crystal, space group, case, functional, remark, result, expt.
ZnGeN2, R-3m, +0.5% biaxial strain in the (10-10) plane, DFT-r2SCAN, doubtful, hole mass (harmonic mean over directions) 0.621 m_e, -
BiSbTe, P3m1, +1.5% uniaxial strain along [1-100], DFT-PBEsol, -, mean transverse strain -0.579 %, -
Sr2ZrHfO6, I4/m, +1.5% biaxial strain in the (110) plane, PET-OMat-S (machine-learned potential), -, volume 14.4 Å³/atom, -
h-MgO, P63/mmc, -, DFT-PBE, without LO-TO splitting, top optical phonon 529 cm-1, "MgO (rocksalt, Fm-3m): highest zone-centre phonon 396 cm⁻¹ (single crystal, 300 K, infrared spectroscopic ellipsometry)"
spinel HgAl2S4, -, -, DFT (LDA), -, lowest optical phonon at the zone centre (negative if imaginary) 67.45 cm⁻¹, -
tetragonal hafnium dioxide, -, pressurized to 7.5 GPa, DFT-PBE, -, change in volume -3.788 %, -
CuInTe2, I-42d, +0.75% biaxial strain in the (110) plane, PBE+D4, -, "energy relative to the unstrained cell 0.896 meV/atom; mean in-plane stress, positive in tension 0.611 GPa", -
cupric sulfide, "P63mc, #186", -, DFT-PBE, -, elastic constant C13 64.71 GPa; elastic constant C33 133.6 GPa; elastic constant C44 16.14 GPa, -
AlBN2, P-6m2, -, DFT (LDA), -, volume 10.6 Å³/atom, -
Fe2Rh3In, "P-3m1, #164", +0.5% equibiaxial strain in (11-20), DFT-PBEsol, -, volume 14.2 Å³/atom, -
Ni4GeSi3, "R3, #146", -, SevenNet-l3i5 (machine-learned potential), -, bulk modulus 163 GPa, -
TaWO4, "Cmmm, #65", -, DFT-PBEsol, -, density of states within about 0.2 eV of the Fermi level 0.438 states/eV per atom, -